At the PBE+D3(BJ) level, Bi2S3 in C2/m shows a volume of 26.0 Å^3/atom. Measurements on Bi2S3 (Pnma) find a volume of 25.35 Å³/atom (diffraction).

At the GGA-PBE level, MnZnS₂ in Cm ((001) in-plane biaxial strain of +1%) shows a volume of 20.8 Å^3/atom.

According to GFN1-xTB (tight binding), Bi₂Te₃ in R-3m ((0001) in-plane biaxial strain of -1%) has a volume of 30.1 Å^3/atom. Experiment gives unstrained Bi2Te3 (R-3m) a volume of 33.87 Å³/atom (diffraction).

At the r²SCAN+rVV10 level, SbBP₂ in P-3m1 shows a volume of 18.2 Å^3/atom.

According to GGA-PBEsol, Sc₂InAlN₄ in P4/mmm (ε_[001] = -0.5%, uniaxial) has a volume of 11.0 Å^3/atom.

At the PET-OMAD-S (machine-learned potential) level, Ge5As3 in P4/mmm (P4/mmm order with 42% unlike pairs) shows a volume of 19.1 Å^3/atom.

According to GFN1-xTB (tight binding), TaW₂MoSe₈ in Pmm2 ((010) in-plane biaxial strain of -1%) has a volume of 18.4 Å^3/atom.

At the GGA-PBEsol level, H4FeO2Cl2 in C2/m shows a volume of 11.9 Å^3/atom. Experimentally, it has a volume of 12.57 Å³/atom (diffraction).

According to PET-OMat-S (machine-learned potential), ZnCdTe2 in P4/mmm has a volume of 26.7 Å^3/atom.

At the GFN1-xTB (tight binding) level, In2Ga3AlN6 in Cm (-1.5% biaxial strain in the (100) plane) shows a volume of 13.9 Å^3/atom.

According to PET-MAD-S 1.6 (machine-learned potential), LiLaPbP2 in Pmmm has a volume of 22.1 Å^3/atom.

According to PET-OMat-S (machine-learned potential), Y₂Ni₈GaAl in Cmmm ((010) in-plane biaxial strain of -0.5%) has a volume of 14.0 Å^3/atom.

According to GGA-PBEsol, Zn2STe in R3m has a volume of 23.5 Å^3/atom.

According to PBE+D3(BJ), WSSe in P-3m1 ((0001) in-plane biaxial strain of -1%) has a volume of 18.3 Å^3/atom.

According to EAM (force field), theta-Al₂Cu in I4/mcm (P = 6 GPa) has a volume of 14.1 Å^3/atom. When Al2Cu (I4/mcm) at ambient pressure is measured, the volume is 14.96 Å³/atom (diffraction).

At the PET-OMAD-S (machine-learned potential) level, YSc₂AlN₄ in P2/m shows a volume of 11.4 Å^3/atom.

According to GGA-PBE, spinel Y₂MgSe₄ has a volume of 28.5 Å^3/atom.

At the PBE+U level, ScV₃CdO₈ in Cmc2₁ shows a volume of 12.2 Å^3/atom.

At the PET-MAD-S 1.6 (machine-learned potential) level, Zr6CN5 in P-3m1 shows a volume of 12.3 Å^3/atom.

According to SCAN, hcp In in P63/mmc has a volume of 26.4 Å^3/atom. Measurements on In (I4/mmm) find a volume of 25.49 Å³/atom (diffraction).

At the MACE-MPA-0 (machine-learned potential) level, Fe₄Co₃ in R3 (P = 10 GPa) shows a volume of 10.8 Å^3/atom.

According to GGA-PBE, GaAl2As3 in Cmcm (at 2 GPa) has a volume of 22.2 Å^3/atom.

According to GGA-PBE, CsK3Hg4Sb4 in P2/m (+4.5% uniaxial strain along [100]) has a volume of 38.8 Å^3/atom.

According to r²SCAN, B3 ZnO has a volume of 11.9 Å^3/atom. Experimentally, ZnO (P63mc) has a volume of 11.90 Å³/atom (293 K, diffraction).